Simulation summary

With WC, we obtain for AgPtCuAl5 in P4mm, #99 ([001] axis strained uniaxially by +0.75%) a density of states within about 0.2 eV of the Fermi level of 0.292 states/eV per atom.
Calculations on YIn5AlN7 in R3m, #160 (+1% (0001) biaxial strain) with PBEsol yield an energy relative to the unstrained cell of 2.843 meV/atom and a mean in-plane stress, positive in tension of 3.860 GPa.
With WC, we obtain for epsilon-NbN in P63/mmc (at 1.5 GPa, started as P63/mmc) a theoretical band gap of 0.00 eV. As measured, NbN (Fm-3m) at ambient pressure has a band gap of 0 eV (a metal, no gap).
With MACE-MPA-0 (machine-learned potential), we obtain for In5GaSb3As3 in Cm, #8 (remark: without LO-TO splitting) a top optical phonon of 204 cm⁻¹.
Calculations on Na2CAs2 in I4/mmm with PBEsol yield a theoretical smallest direct gap of 0.838 eV.
Calculations on PdHF6 in C2/m, #12 ((001) in-plane biaxial strain of +1.5%, no out-of-plane cell relaxation) with PBEsol+DMFT yield a largest lasting moment of a d shell in the paramagnet of 0.594 μB and a largest instantaneous moment of a d shell of 1.330 μB.
Calculations on Co3PtCu3 in R3m with SevenNet-l3i5 (machine-learned potential) (remark: without LO-TO splitting) yield a top optical phonon of 327 cm⁻¹.
With LDA, we obtain for GeS2 in I-42d (remark: doubtful: it relaxed to a cell whose proportions differ from the given one's by over 8%) a mean electron mass of 0.65 electron masses.
Calculations on RuCo2NiAl4 in P4/mmm (+2.4% biaxial strain in the (100) plane, other dimensions held) with HSE03 yield a net moment of 0.22 μB per atom.
With r2SCAN, we obtain for Pd8In in I4/mmm, #139 a density of states within about 0.2 eV of the Fermi level of 1.099 states/eV per atom.
Calculations on a two-dimensional structure of WMoO6 with HSE12s yield a mean electron mass of 0.52 electron masses.
With PBEsol, we obtain for Li2Ga2Se3Te in C2, #5 a mean electron mass of 0.23 electron masses.